According to BEEF-vdW, TlInZnSiTe4 [I222] (+1.5% uniaxial strain along [100]) has an atomic volume of 32.9 A^3/atom.
According to PBEsol, Mg3CdZn2Se6 [P1] has an atomic volume of 25.1 A^3/atom.
At the PBEsol level, IrLaSr [P3m1] shows an atomic volume of 34.3 A^3/atom.
At the PET-MAD-S 1.6 (machine-learned potential) level, GaScSr [P4/nmm] shows an atomic volume of 28.4 A^3/atom.
At the LDA level, Mg₂Si [Fm3̄m] (-1% biaxial strain in the (001) plane) shows an atomic volume of 20.1 A^3/atom. When unstrained Mg2Si (Fm-3m) is measured, the volume is 21.34 Å³/atom (diffraction).
At the PBEsol level, B1 MgSe (-1% uniaxial strain along [111]) shows an atomic volume of 20.1 A^3/atom.
According to PBEsol, WO₃ [P4̄2₁m] (-0.75% biaxial strain in the (001) plane) (remark: doubtful: the cell's symmetry or starting geometry may have kept it from a lower structure) has an atomic volume of 13.9 A^3/atom. As measured, unstrained WO3 (P21/c) has a volume of 13.24 Å³/atom (diffraction).
According to r2SCAN-L, TiAs [P63/mmc] (at 2.5 GPa) has an atomic volume of 17.0 A^3/atom.